Computed values

1. MnRuP2 (space group P-6m2), pressurized to 3 GPa: DFT (PBEsol) net magnetic moment μ 0.00 Bohr magnetons per atom
2. InGaAs2 (space group P3m1), (11-20)-plane biaxial strain: +0.75%: hybrid DFT (HSE06) calculated minimum vertical band gap 0.299 eV; vs experiment: Ga0.5In0.5As (alloy, F-43m): band gap = 0.72 eV (polycrystal, 300 K, direct, n = 5e16 to 2.5e18 cm-3, photoconductivity)
3. ZrNbO4 (space group Pmmn): DFT (LDA) calculated band-gap energy 0.00 eV
4. vanadium(III) nitride (VN) (space group P63/mmc): PET-OMat-S (machine-learned potential) mean atomic volume 8.7 Å³/atom; vs experiment: VN (Fm-3m): volume = 8.79 Å³/atom (diffraction)
5. Pb2STe (space group P4/mmm): DFT (PBEsol) E_f -0.37 eV per atom
6. InGa3Al2As6 (space group C2), +3.6% shear deformation between [001] and [010]: DFT (PBE) mean distance to the closest neighbouring atom 2.493 Å, min. Al–1NN distance 2.477 Å, d_max from Al to its first coordination shell 2.526 Å
7. HfZrS2Se2 (space group P-3m1), uniaxial [1-100] strain of +3%: DFT (LDA) (remark: without LO-TO splitting) top zone-centre optical mode 323 cm^-1
8. NaAgO2 (space group C2/m), +3% shear deformation between [010] and [100]: PET-OMat-S (machine-learned potential) (remark: without LO-TO splitting) top zone-centre optical mode 555 cm^-1
9. TiCoSi (space group P-62m): DFT (PBE) softest optical mode frequency at q = 0 (negative if unstable) 96.19 cm^-1
10. Na4AgCl5 (space group Immm), -1.5% uniaxial strain along [010], other dimensions held: DFT (PBE) E_strained − E_unstrained 1.130 meV per atom, axial stress under uniaxial loading (tensile positive) -0.817 GPa
11. NbMoS3Se, free-standing 2D crystal: GFN1-xTB (tight binding) density of electronic states g(E) within roughly 0.2 eV on either side of the Fermi level 0.837 states/eV per atom
12. BaO6BrCl (space group Cc), (010)-plane biaxial strain: +0.8%: DFT (PBEsol) mean atomic volume 17.7 Å³/atom
13. SrAl4 (space group I4/mmm), -1.5% biaxial strain in the (110) plane: PET-MAD-S 1.6 (machine-learned potential) E_strained − E_unstrained 3.821 meV per atom, average in-plane stress (tensile positive) -1.838 GPa
14. Cu2GaAlO4 (space group C2/m), (001)-plane biaxial strain: -1%: DFT (PBE) calculated band-gap energy 1.34 eV; vs experiment: unstrained CuAl0.5Ga0.5O2 (alloy, R-3m): band gap = 2.84 eV (optical absorption)
15. magnesium chromite (MgCr2O4) (space group I41/amd), (001)-plane biaxial strain: +1%: rigid-ion Morse (force field) (remark: doubtful) E_strained − E_unstrained 1.406 meV per atom, average in-plane stress (tensile positive) 2.108 GPa
16. SnGeTe2 (space group R-3m), (11-20)-plane biaxial strain: -2%: MACE-MPA-0 (machine-learned potential) mean atomic volume 29.0 Å³/atom